First-principles data

MACE-MPA-0 (machine-learned potential) predicts that EuPdCdZn (F-43m) has a volume of 21.8 Å³ per atom. In experiments on CsHgF3 (Pm-3m), the volume is 19.09 Å³/atom (diffraction). PBE predicts that cubic perovskite CsHgF₃ has a volume of 20.4 Å³ per atom. PBEsol predicts that PdAu (R3̄m, rhombohedral) (+2.4% biaxial strain in the (0001) plane) has a volume of 16.1 Å³ per atom. r2SCAN gives Ga₃PAs₂ (I4̄m2, tetragonal) a volume of 21.9 Å³ per atom. PBEsol gives MoVN₂ (Pmm2, orthorhombic) a volume of 9.2 Å³ per atom. PET-OMat-S (machine-learned potential) gives ordered Al₀.₂₅Ga₀.₇₅P (P4̄3m, cubic) a volume of 20.9 Å³ per atom. When PtO (P42/mmc) is measured, the volume is 12.34 Å³/atom (diffraction). PET-MAD-S 1.6+D3(BJ) (machine-learned potential) predicts that platinum(II) oxide (P4₂/mmc, tetragonal) has a volume of 12.6 Å³ per atom. MACE-MPA-0 (machine-learned potential) predicts that CdZnSn4O10 (Amm2) has a volume of 14.1 Å³ per atom. MACE-MPA-0 (machine-learned potential) gives VFe₂Co (P4/mmm, tetragonal) (+1.5% uniaxial strain along [100]) a volume of 11.9 Å³ per atom. PET-OMat-S (machine-learned potential) gives In3N2Sb (P3m1) a volume of 21.0 Å³ per atom. PBE+U predicts that CuAlW₂O₈ (P2, monoclinic) has a volume of 10.9 Å³ per atom. In experiments on BiSe (Fm-3m), the volume is 26.87 Å³/atom (diffraction). LDA gives nevskite (BiSe) (P-3m1) a volume of 28.2 Å³ per atom. MACE-MPA-0 (machine-learned potential) predicts that Bi₂TeO₆ (R3̄, rhombohedral) has a volume of 16.4 Å³ per atom. PBEsol predicts that HfSiC₂ (P6₃mc, hexagonal) (+0.8% biaxial strain in the (0001) plane) has a volume of 13.1 Å³ per atom. PBEsol gives ordered K₀.₅Li₀.₅TaO₃ (Cmmm, orthorhombic) a volume of 12.3 Å³ per atom. r2SCAN predicts that Ti₆SnSb (P6̄m2, hexagonal) (at 7.5 GPa) has a volume of 16.8 Å³ per atom.